When ScBi3Se6 (010) (space group P2_1/m, #11) (6.0 Å thick) is calculated with HISS+SOC, the calculated minimum direct band gap is 1.341 eV.
We ran DFT-LDA on the B_Si defect in Hg2SiTe4 (space group I-4, #82) (1 in every 5 substituted) and found that its substitution energy E_sub is 1.4 eV.
When Zn3Cd3S2SeTe3 (space group Cm, #8) is calculated with HSE, the average bond length from Cd to its 4 closest atoms is 2.677 Å and the average bond length from Zn to its 4 closest atoms is 2.570 Å.
When a neutral Sb vacancy in La4SnSb2 (space group I-42d) (28-atom cell) is calculated with r²SCAN, the DOS near E_F (about ±0.4 eV) is 0.969 states/eV per atom.
We ran r²SCAN on Cd2GeSe4 (101) (space group I-42m, #121) (21.0 Å thick) and found that its CBM depth below vacuum is 4.3 eV.
We ran HSE on MnFe2Ni3 (101) (space group P4/mmm, #123) (9.5 Å thick) and found that its DOS near E_F (about ±0.2 eV) is 0.351 states/eV per atom, its spin polarization near E_F is -32.60 % and its maximum local spin moment is 4.057 Bohr magnetons.
When Rb2MnHgCl6 (100) (space group Fm-3m, #225) (10.8 Å thick) is calculated with GGA-PBEsol (remark: not the ground state), the E_surf is 0.2 J m⁻².
When TaWMo2 (010) (space group Immm, #71) (6.7 Å thick) is calculated with r²SCAN, the average nearest-neighbor distance ⟨d_NN⟩ is 2.711 Å, the z_max − z_min of the slab's atomic positions is 4.518 Å and the minimum interatomic distance is 2.683 Å.
We ran GGA-PBEsol on AgPd11Cu4B2 (space group P4/mmm, #123) (pair in the middle configuration) and found that its DOS near E_F (about ±0.4 eV) is 0.540 states/eV per atom.
When TaPtCuZn (110) (space group F-43m, #216) (4.3 Å thick) is calculated with AM05, the work function Φ is 4.5 eV.
When the (100) surface of SnGe4Si (space group I-4m2) (8.2 Å film, hydrogen-capped) is calculated with HSE, the calculated minimum direct band gap is 1.511 eV and the excess energy per unit surface area vs. the bulk and free H2 molecules is 0.250 J m⁻².
When the neutral Vac_Ag defect in Sc4Pd2AgGa (space group R-3m, #166) (vs. pure elements, 32 atoms/cell) is calculated with MACE-MPA-0 (machine-learned potential), the E_form is 1.0 eV.
When the (11-20) surface of La2BiTe (space group R-3m) (4.6 Å film) is calculated with HSE (remark: doubtful: it includes the strain energy of another functional's geometry), the E_surf is 0.8 J m⁻².
We ran HSE on the neutral Vac_La defect in LaYCN2O2 (space group P3m1, #156) (simulation box of 28 atoms) and found that its calculated largest gap near E_F is 2.800 eV, its calculated electronic gap between occupied and empty levels is 0.285 eV, its net spin magnetisation per cell is 3 Bohr magnetons and its maximum local spin moment is 0.669 Bohr magnetons.
When La2SbO2 (101) (space group I4/mmm, #139) (3.8 Å thick) is calculated with r²SCAN, the average nearest-neighbor distance ⟨d_NN⟩ is 2.475 Å, the z_max − z_min of the slab's atomic positions is 2.021 Å and the minimum interatomic distance is 2.262 Å.
We ran GGA-PBEsol on TiCoAl (space group Cmcm) and found that its cell volume per atom is 13 Å^3/atom.
We ran r²SCAN on CaPtAl (010) (space group Pbcm, #57) (3.8 Å thick) (remark: doubtful) and found that its work function Φ is 3.3 eV.
We ran HSE on Mg4Ag3 (space group I4/mmm, #139) and found that its DOS near E_F (about ±0.2 eV) is 0.242 states/eV per atom.
When VW8Mo4 (10-11) (space group R-3m, #166) (11.4 Å thick) is calculated with GGA-PBEsol, the E_surf is 3.8 J m⁻².
We ran GGA-PBEsol on the Se_Bi defect in RbMgBi (space group P4/nmm, #129) (1 in every 8 substituted) and found that its substitution energy E_sub is -0.7 eV.
When VNbMo2O10 (space group P4mm) is calculated with DFT-LDA, the DOS near E_F (about ±0.4 eV) is 0.295 states/eV per atom, the spin polarization near E_F is -0.27 % and the maximum local spin moment is 0.471 Bohr magnetons.
When Li2RaSnSe4 (space group I-42m, #121) is calculated with r²SCAN, the hole eff. mass (directional harmonic avg.) is 0.841 m₀.
When In substituting for Pd (next to 4 Al and 8 Pd) in TaPd6Al (space group P4/mmm) (1 in 24) is calculated with r²SCAN+SOC, the DOS near E_F (about ±0.4 eV) is 0.435 states/eV per atom.
We ran r²SCAN on MnPd2Al4 (space group C2/m) and found that its lattice parameter a is 7.392 Å, its unit-cell parameter b is 4.265 Å, its c-axis lattice parameter is 7.255 Å, its density is 5.803 g/cm3, its average nearest-neighbor distance ⟨d_NN⟩ is 2.547 Å and its average bond length from Mn to its 14 closest atoms is 2.795 Å.
We ran DFT-LDA on the Ag_Fe defect in ε-iron monosilicide (1 in every 32 substituted) (remark: doubtful: it includes the strain energy of another functional's geometry) and found that its substitution energy E_sub is 4.9 eV.
When the (110) surface of K2PuCl6 (space group C2/m) (11.7 Å film) is calculated with HSE (remark: doubtful: the cells may differ in a second way, such as a distortion that only some of them made, so their differences needn't come from the stated change), the CBM depth below vacuum is 5.1 eV.
When germanium monoselenide (GeSe) (space group Imm2, #44) is calculated with HSE, the cell volume per atom is 26 Å^3/atom. Experiment gives GeSe (Pnma) a volume of 22.57 Å³/atom (diffraction).
We ran GGA-PBEsol on Fe5Co3PdNi (space group P4mm, #99) and found that its lattice parameter a is 2.691 Å, its c-axis lattice parameter is 15.80 Å, its density is 9.016 g/cm3, its average nearest-neighbor distance ⟨d_NN⟩ is 2.442 Å and its minimum interatomic distance is 2.390 Å.
When Hf2Zr2N3 (space group C2/m, #12) is calculated with HSE12s+SOC, the calculated E_gap is 0.0 eV.
We ran AM05 on C substituting for S (site 2 of 2) in HfZr3S6 (space group C2/m) (1 in 18) (remark: doubtful: the cells may differ in a second way, such as a distortion that only some of them made, so their differences needn't come from the stated change) and found that its DOS near E_F (about ±0.4 eV) is 0.366 states/eV per atom.
When the (10-10) surface of Sc3Ir2Co (space group P-3m1) (7.7 Å film) is calculated with GGA-PBEsol, the average nearest-neighbor distance ⟨d_NN⟩ is 2.574 Å, the z_max − z_min of the slab's atomic positions is 6.473 Å and the minimum interatomic distance is 2.336 Å.
When NiBi2 (space group Pa-3, #205) is calculated with GGA-PBEsol, the DOS near E_F (about ±0.4 eV) is 0.560 states/eV per atom.